Benchmark for Li2Ti6O13 (C2/m)

### Band gap
| source | value | notes |
|---|---|---|
| an optimally tuned hybrid | 4.99 eV | calculated |
| r2SCANh | 4.35 eV | calculated |
| HSE | 4.63 eV | calculated |
| r²SCAN | 3.43 eV | calculated |
| r2SCAN+rVV10 | 3.45 eV | calculated |
| TASK | 3.82 eV | calculated |
| experiment | 3.52 eV | powder |

### Volume
| source | value | notes |
|---|---|---|
| HSE | 12.27 Å³/atom | calculated |
| r²SCAN | 12.39 Å³/atom | calculated |
| r2SCANh | 12.28 Å³/atom | calculated |
| r2SCAN+rVV10 | 12.31 Å³/atom | calculated |
| the RPA on the volume (on PBEsol's orbitals) | 12.48 Å³/atom | calculated |
| experiment | 12.32 Å³/atom | diffraction |